Computed values

* ε-gallium(II) telluride, two-dimensional structure, thickness 1 layer: r²SCAN+D3(BJ) ionization energy 5.5 eV; vs lab value: GaTe (C2/m): ionisation energy 4.95 eV
* BiAsSe2Te in R3m, No. 160, two-dimensional structure, 2 ML: PBE+D3(BJ) (remark: doubtful) ionization energy 5.5 eV
* InCu3O2 in R-3m, No. 166, (0001) surface plane, 9.8 Å thick film: RPBE ionization energy 4.3 eV
* Hf3S4Se2 in C2/m, No. 12, two-dimensional structure, thickness 1 layer: PBE+D3(BJ) ionization energy 5.8 eV
* α-quartz SiO2 in P3121, (0001) surface, 5.5 Å film: GGA-PBE ionization energy 8.0 eV; vs lab value: SiO2 (amorphous): ionisation energy 9.4 eV
* Sc3In2N5 in I4/mmm, (110) surface, 4.5 Å film: GGA-PBEsol ionization energy 4.1 eV
* ordered Hg0.8Zn0.2Se in R3m, No. 160, (11-20) surface plane, 8.5 Å thick film: GGA-PBE ionization energy 5.3 eV
* alpha-lead monoxide, two-dimensional structure, 3 ML: LDA ionization energy 4.5 eV
* CdCl2, sheet: TPSS ionization energy 8.1 eV
* ScIn3Te4 in I-42m, No. 121, (1 0 0) surface plane, 4.1 Å thick film: GGA-PBEsol ionization energy 5.0 eV
* SrZn2AsSb in P3m1, No. 156, (11-20) surface plane, 8.7 Å thick film: GGA-PBE ionization energy 3.8 eV
* tantala in Cmmm, No. 65, (0 1 0) surface plane, 13.0 Å thick film: PBE0@PBE ionization energy 7.2 eV
* rutile germania, (1 0 0) surface plane, 4.4 Å thick film: GGA-PBEsol ionization energy 8.6 eV
* 3R-MoSSe in R3m, sheet, 3 layers: PBE+D3(BJ) (remark: doubtful) ionization energy 3.9 eV
* germanium monotelluride in Pnma, No. 62, (1 0 0) surface plane, 18.0 Å thick film: GGA-PBE ionization energy 4.3 eV
* YAgTe2 in P-42_1m, No. 113, (1 0 0) surface plane, 10.4 Å thick film: HSE ionization energy 5.6 eV
* Zr3TiSe8 in Pmm2, sheet, 1 layer: r²SCAN+D3(BJ) (remark: doubtful) ionization energy 6.1 eV
* ordered Ga0.8Al0.2P in Imm2, No. 44, (1 0 0) surface plane, 7.8 Å thick film: r²SCAN ionization energy 5.7 eV
* diamond cubic Si in Fd-3m, (001) surface, 8.2 Å film, hydrogen-capped: GGA-PBE ionization energy 5.2 eV
* ordered AlP0.5As0.5 in R3m, No. 160, (11-20) surface plane, 17.7 Å thick film: LDA ionization energy 5.6 eV
* rutile titania in P4_2/mnm, No. 136, (0 0 1) surface plane, 4.4 Å thick film: GGA-PBEsol ionization energy 5.4 eV; vs lab value: ionisation energy 7.36 eV (single crystal, (001) face, photoelectron spectroscopy)
* chalcopyrite silver indium diselenide, (1 1 0) surface plane, 10.9 Å thick film: LDA ionization energy 5.8 eV
* SnSi2 in P-3m1, No. 164, (11-20) surface plane, H-passivated thin film, t = 4.1 Å: HSE ionization energy 5.5 eV
* gray As in R-3m, sheet, 1 layer: rev-vdW-DF2 ionization energy 5.5 eV
* silver tantalate in R-3c, No. 167, (11-20) surface plane, 5.5 Å thick film: LDA ionization energy 5.9 eV
* InGa2AlP4 in Cm, (010) surface, 5.9 Å film: GGA-PBEsol ionization energy 5.6 eV
* orthorhombic zinc monoarsenide, (0 1 0) surface plane, 3.7 Å thick film: PW91 ionization energy 4.8 eV
* ordered W0.25Mo0.75S2 in Cm, No. 8, two-dimensional structure, 2 ML: r²SCAN+D3(BJ) (remark: doubtful) ionization energy 5.6 eV
* M'-yttrium tantalate in P2/c, No. 13, (0 1 0) surface plane, 5.4 Å thick film: GGA-PBEsol ionization energy 7.7 eV
* tungsten disulphide in P6_3/mmc, No. 194, two-dimensional structure, 2 ML: HSE ionization energy 5.7 eV; vs lab value: WS2 (R3m): ionisation energy 5.74 eV (film, 1 layer)
* HgCd2SeTe2 in I-4m2, No. 119, (1 0 0) surface plane, 9.2 Å thick film: revPBE+D3 ionization energy 5.2 eV
* BiSbSeTe2 in R3m, No. 160, two-dimensional structure, 2 ML: PBE+D3(BJ) (remark: doubtful) ionization energy 4.8 eV